DFT results

PBE+D3(BJ) run on Al4Se3S (space group P3m1, No. 156) (remark: without LO-TO splitting) finished: ω_max(Γ) = 471 cm⁻¹
PBEsol run on WC-type HfS (space group P-6m2) finished: lowest zone-centre optic mode frequency (negative when imaginary) = 314.2 cm⁻¹
PBEsol run on Ni6GeSi5 (space group Pmm2), -1.2% biaxial strain in the (001) plane finished: average volume per atom = 11.4 A^3/atom
PET-OMat-S+D3(BJ) (machine-learned potential) run on WMoS2Te2 (space group P3m1), +3% biaxial strain in the (0001) plane (remark: without LO-TO splitting) finished: ω_max(Γ) = 402 cm⁻¹
PBEsol run on K2TeCl3Br3 (space group R3m, No. 160) (remark: without LO-TO splitting) finished: ω_max(Γ) = 261 cm⁻¹
HSE06@PBE run on LuGa2AlS6 (space group R3, No. 146), ε_biax = +4.5% in the (0001) plane finished: calculated electronic band gap = 1.60 eV
revTPSS run on CrBC (space group R-3m, No. 166) finished: calculated electronic band gap = 0.00 eV
PBEsol run on B6P5N (space group Cm, No. 8) finished: electron effective mass = 0.34 mₑ
HSE06 run on ScInAl2N4 (space group Pm, No. 6), using the ScGaAl2N4 cell parameters finished: calculated electronic band gap = 3.85 eV
PBEsol run on In3GaTe4 (space group I-42m, No. 121) finished: lowest zone-centre optic mode frequency (negative when imaginary) = -29.87 cm⁻¹
PBE run on Ag2PbPBr (space group Cmmm) finished: calculated electronic band gap = 0.00 eV
LDA run on K3Bi (space group Fm-3m, No. 225), at a pressure of 2 GPa finished: average volume per atom = 32.7 A^3/atom; vs measured: K3Bi (P63/mmc) at ambient pressure: volume 45.17 Å³/atom (diffraction)
PBE run on monoclinic Ga2O3, +2% strain applied along the [010] axis finished: a-axis lattice constant = 12.33 Å, b-axis lattice constant = 3.149 Å, unit cell dimension c = 5.888 Å, mass density = 5.607 g/cm³, average nearest-neighbor distance = 1.891 Å, shortest bond length from O to its first coordination sphere = 1.860 Å; vs measured: Ga2O3 (C2/m): a = 4.982, c = 13.433 Å (298 K, on the paper's own axes); unstrained Ga2O3 (β, C2/m): density 5.863 g/cm³
PET-OMAD-S (machine-learned potential) run on WAlN2 (space group P3m1, No. 156), ε_biax = -1.2% in the (0001) plane finished: strain energy = 4.527 meV/atom, direction-averaged in-plane stress σip (positive for tension) = -5.102 GPa
PBE run on W3Re (space group P2/m, No. 10) finished: mean density of states in a window of roughly ±0.2 eV centred on EF = 0.727 states/eV per atom, mean carrier speed at the Fermi energy = 5.969 10⁵ m/s, G_Hill = 145.6 GPa, isotropic Young's modulus in the Voigt–Reuss–Hill (VRH) scheme = 378.7 GPa, isotropic Poisson ratio (VRH) = 0.301, vL (polycrystal) = 5.143 km/s
PET-MAD-S 1.6 (machine-learned potential) run on Pb3ZrTi2O9 (space group Pmm2), +0.5% biaxial strain in the (001) plane finished: average volume per atom = 13.5 A^3/atom